{"compound": "Nb2CAl", "space_group": "P63/mmc", "system": "on the lattice of Nb2CSn", "method": "r²SCAN", "average DOS within approximately ±0.2 eV of the Fermi level [states/eV per atom]": 0.461}
{"compound": "F6HgPb", "space_group": "P4/mmm, #123", "method": "GGA-PBE", "remark": "doubtful: it includes the strain energy of another functional's geometry", "formation enthalpy [eV/atom]": -1.67}
{"compound": "BiO6Sr2V", "space_group": "P4/mmm, #123", "method": "MACE-MPA-0 (machine-learned potential)", "remark": "not the ground state; without LO-TO splitting", "highest Γ-point phonon frequency [cm⁻¹]": 664}
{"compound": "zirconium(IV) oxide", "space_group": "Ccce, #68", "system": "in the unit cell of TiO2", "method": "r²SCAN", "ε(0)": 29.4, "experiment": "unstrained ZrO2 (phase not stated): static permittivity 25"}
{"compound": "4H-carborundum", "system": "P63mc configuration 2 prior to optimization", "method": "PET-OMat-S (machine-learned potential)", "volume [Å^3/atom]": 10.5, "experiment": "SiC (R3m): volume 10.36 Å³/atom (diffraction)"}
{"compound": "ordered Nb0.5Ta0.5N", "space_group": "Pmm2, #25", "method": "r²SCAN", "E − E(P-6m2 order, 25% unlike pairs) [meV per atom]": -0.996}
{"compound": "ZrTiO4", "space_group": "Pc", "method": "HSE", "theoretical smallest valence-to-conduction band gap at the same k-point [eV]": 4.676, "experiment": "ZrTiO4 (alloy, Pbcn): band gap 3.65 eV (diffuse reflectance at room temperature)"}
{"compound": "sodium fluoride", "space_group": "P63/mmc, #194", "method": "HSE", "theoretical bandgap [eV]": 7.93, "experiment": "NaF (Fm-3m): band gap 11.0 eV"}
{"compound": "manganese metatitanate-II", "system": "P = 2.5 GPa", "method": "GGA-PBEsol", "volume [Å^3/atom]": 10.4, "experiment": "MnTiO3 (R-3) at ambient pressure: volume 10.89 Å³/atom (diffraction)"}
{"compound": "Fe2PtPdNi8", "space_group": "Pm", "system": "-4.5% uniaxial strain along [001], other dimensions held", "method": "GGA-PBE", "net magnetic moment μ [μB/atom]": 0.94}
{"compound": "SnGeN2", "space_group": "Ima2", "system": "-2.25% biaxial strain in the (001) plane", "method": "r²SCAN", "cell parameter a [angstrom]": 5.536, "lattice parameter b [angstrom]": 7.562, "lattice constant c [angstrom]": 5.142, "ρ_calc [g/cm3]": 6.769, "mean NN distance [angstrom]": 1.946, "smallest first-neighbour distance of germanium [angstrom]": 1.831}
{"compound": "BrMg2Sb", "space_group": "R-3m, #166", "method": "GGA-PBE", "remark": "without LO-TO splitting", "highest Γ-point phonon frequency [cm⁻¹]": 237}
{"compound": "Ga2BC2", "space_group": "I4/mmm", "method": "GGA-PBEsol", "remark": "doubtful", "mean NN distance [angstrom]": 1.705}
{"compound": "Mg2SnSiO6", "space_group": "R3", "method": "LDA", "remark": "doubtful: it includes the strain energy of another functional's geometry", "formation enthalpy [eV/atom]": -2.72}
{"compound": "TiPt2Pd", "space_group": "P4mm", "system": "on the lattice of TiCo2Pd", "method": "GGA-PBE", "remark": "doubtful", "net magnetic moment μ [μB/atom]": 0.07}
{"compound": "BaLaFe2O6", "space_group": "Fm-3m", "system": "-3% uniaxial strain along [111], other dimensions held", "method": "WC", "net magnetic moment μ [μB/atom]": 0.65}
{"compound": "Bi2BrEuO4", "space_group": "P4/mmm, #123", "system": "+1.2% (001) biaxial strain", "method": "PET-OMat-S (machine-learned potential)", "E_strain [meV per atom]": 3.138, "average in-plane stress (tensile positive) [GPa]": 2.233}
{"compound": "Pb2TiNbO6", "space_group": "P4/mmm", "method": "GGA-PBEsol", "remark": "doubtful", "net magnetic moment μ [μB/atom]": 0.01}
{"compound": "cubic disilver oxide", "space_group": "Pn-3m, #224", "method": "PBE+SOC", "remark": "without LO-TO splitting", "highest Γ-point phonon frequency [cm⁻¹]": 522, "experiment": "highest zone-centre phonon 540 cm⁻¹ (powder, 300 K, far-infrared absorption)"}
{"compound": "Cl2InS2Y", "system": "nanosheet", "method": "GGA-PBE", "remark": "doubtful", "IP [eV]": 7.12}
{"compound": "Al2Ge4O11", "space_group": "P-1", "system": "+1% uniaxial strain along [010], other dimensions held", "method": "rev-vdW-DF2", "me* [m_0]": 0.43}
{"compound": "GeS4Sb2", "space_group": "I-4m2, #119", "method": "PW91", "formation enthalpy [eV/atom]": -0.26}
{"compound": "SrMgFeH6", "space_group": "F-43m", "system": "on the lattice of CaMgFeH6", "method": "GGA-PBEsol", "theoretical smallest valence-to-conduction band gap at the same k-point [eV]": 1.478}
{"compound": "Ti3C2Si", "space_group": "P63/mmc", "method": "GGA-PBEsol", "average DOS within approximately ±0.4 eV of the Fermi level [states/eV per atom]": 0.300}